SrGaPO (P3m1), on the lattice of BaGaPO by PBEsol+D3(BJ) -> calculated energy band gap 1.55 eV
BaSrGa2Si2 (P4mm) by DFT-HSE06 -> calculated energy band gap 0.00 eV
TaIrAl (Imma) by DFT-HSE06 -> calculated energy band gap 0.00 eV
CsCuCl₂ (R3̄m) by DFT-r2SCAN -> calculated energy band gap 3.45 eV
NbNiSi (P4/nmm) by TM -> calculated energy band gap 0.00 eV
YLuGa₂Te₆ (Cm) by DFT (LDA) -> calculated energy band gap 0.25 eV
ordered Ge₀.₂Si₀.₈ (I4̄m2) by DFT-HSE06 -> calculated energy band gap 1.06 eV; vs experimental value: Ge0.2Si0.8 (alloy, amorphous): optical gap 1.62 eV (film, hydrogenated (a-Si1-xGex:H), glow discharge)
SrAl (I4/mmm), fixed BaAl cell by r2SCAN+rVV10 -> calculated energy band gap 0.00 eV
SrScAgSe₃ (Cmcm) by evGW@r2SCAN -> calculated energy band gap 2.67 eV
Ge2SSe (I41/amd) by BEEF-vdW -> calculated energy band gap 0.18 eV; vs experimental value: Ge2SSe (alloy, Pnma): band gap 1.38 eV (polarised absorption and photoreflectance)
Sb₂SSeTe (P2₁/m), (010) biaxial strain, ε = +2% by HSE06+D3(BJ) -> calculated energy band gap 0.33 eV
LaPtNiAl (R3m) by SCAN+rVV10 -> calculated energy band gap 0.00 eV
ZrPt₂S₂Se₄ (P3m1), [112̄0]–[11̄00] shear strain: +1.5% by HSE06+D3(BJ) -> calculated energy band gap 0.00 eV
Al5P4As (I-4m2) by DFT-HSE06 -> calculated energy band gap 2.19 eV
TiMoReS₆ (Cm), at a pressure of 1.5 GPa by PBEsol+DMFT -> calculated energy band gap 0.00 eV
Sc₆YInO₁₂ (R3̄) by DFT-PBEsol -> calculated energy band gap 4.11 eV
RbLiCdTe₂ (I4̄m2), fixed RbLiMgTe₂ cell by revM11 -> calculated energy band gap 6.22 eV
Li2CdGeSe2Te2 (C2) by DFT-HSE06 -> calculated energy band gap 1.96 eV
ScSeF (Cmcm) by DFT-HSE06 -> calculated energy band gap 2.34 eV
GeAl₂O₄ (Ama2) by DFT-PBEsol -> calculated energy band gap 4.12 eV
CuAs3O8 (C2/m) by DFT-HSE06 (remark: doubtful: it relaxed to a cell whose proportions differ from the given one's by over 8%) -> calculated energy band gap 1.58 eV
Mg₂CuAlSe₄ (I4̄2m), (100) biaxial strain, ε = -1.5% by DFT-r2SCAN -> calculated energy band gap 1.98 eV
BaNiSnGe₂ (I4mm) by DFT (LDA) -> calculated energy band gap 0.00 eV
BaCaSi (Pnma) by DFT-HSE06 -> calculated energy band gap 0.67 eV
wurtzite GaSb (P63mc) by WC (remark: doubtful: the gap is so narrow that the bands may be crossed or inverted) -> calculated energy band gap 0.03 eV; vs experimental value: GaSb (P63mc): band gap 0.84 eV (nanostructure, monochromated valence EELS onset)
Li4TiS4 (I-42m) by DFT-PBEsol -> calculated energy band gap 2.36 eV
ZrHf₂Se₄Te₂ (P3m1) by HISS (remark: doubtful) -> calculated energy band gap 0.27 eV
ordered FrBa₀.₅Sr₀.₅F₃ (Fm3̄m), (111) biaxial strain, ε = -1% by DFT-HSE06 -> calculated energy band gap 7.42 eV
EuPo (Fm3̄m) by DFT-r2SCAN -> calculated energy band gap 0.00 eV
AlN (Fm3̄m), [110]–[001] shear strain: +2.4% by DFT-r2SCAN -> calculated energy band gap 5.23 eV; vs experimental value: unstrained AlN (wurtzite, P63mc): band gap 6.1 eV (0 K)
PtNi₅ (P6̄m2), +1.5% (0001) biaxial strain, out-of-plane dimension fixed by DFT (LDA) -> calculated energy band gap 0.00 eV
GaTaO₄ (Cmmm), +3% [010] uniaxial strain, lateral dimensions fixed by DD-RSH-CAM -> calculated energy band gap 4.66 eV; vs experimental value: unstrained GaTaO4 (P2/c): band gap 4.61 eV (powder, diffuse reflectance)